formula	symmetry	case	measured	functional	remark	result
Nowotny–Juza LiPZn	-	uniaxial strain ε = +1% along [001]	unstrained LiPZn (F-43m): volume 16.08 Å³/atom (diffraction)	GGA-PBE	-	volume 15.9 Å³ per atom
monoclinic CGeLi₄O₆	C2	pressure: 8 GPa	-	r²SCAN	-	hole mass (harmonic mean over directions) 1.758 m_e
tetragonal BaHfNiO₄	I4mm	-	-	GGA-PBEsol	-	energy of formation -2.42 eV per atom
W3MoSi8	Cmmm	-0.5% biaxial strain in the (100) plane	-	r²SCAN	-	longest distance from W to its first shell of neighbours 2.612 Å; strain normal to the (100) plane 0.168 %
tetragonal Ge₅Si₄Sn	I4̄	uniaxial strain ε = +1% along [001]	-	GLLB-SC	-	mean electron mass 0.27 electron masses
hydrophilite (CaCl₂)	-	-	band gap 10.5 eV (single crystal, XPS and quantum yield)	GW (G0W0@LDA)	-	calculated smallest direct gap 8.351 eV
Nb2W2Mo3	R3m	-	-	PET-OMat-S (machine-learned potential)	without LO-TO splitting	top optical phonon 213 cm⁻¹
MgLa2TiO6	P21/c	+1.5% shear strain between [010] and [100]	-	PET-OMat-S (machine-learned potential)	-	energy relative to the unstrained cell 0.636 meV/atom; shear stress 1.104 GPa